DFT results

When Al9Nb4NiRu2 (space group P4mm) is calculated with PET-OMat-S (machine-learned potential), the V/N is 15.5 A^3/atom.

We ran rVV10 on C10H6Cl2N2O4 (space group P-1) and found that its V/N is 11.5 A^3/atom. In experiments on it, the volume is 12.06 Å³/atom (200 K, diffraction).

When AsInS2 (space group R-3m) is calculated with OFR2, the V/N is 23.0 A^3/atom.

We ran MACE-MPA-0 (machine-learned potential) on Cu2GaNi3 (space group Cmmm) and found that its V/N is 11.7 A^3/atom.

We ran DFT-PBEsol on Y2Hf2Rh3 (space group R-3m) and found that its V/N is 20.5 A^3/atom.

When AlB4Cr3 (space group Pmmm) is calculated with PET-OMat-S (machine-learned potential), the V/N is 8.7 A^3/atom. Experimentally, it has a volume of 8.83 Å³/atom (diffraction).

When Ca3FeRuSe8 (space group R3m) is calculated with DFT-PBEsol, the V/N is 24.0 A^3/atom.

When Ag4Au3Sr2 (space group Fmmm) (+1.5% uniaxial deformation along [001]) is calculated with hybrid DFT (HSE06), the V/N is 22.3 A^3/atom.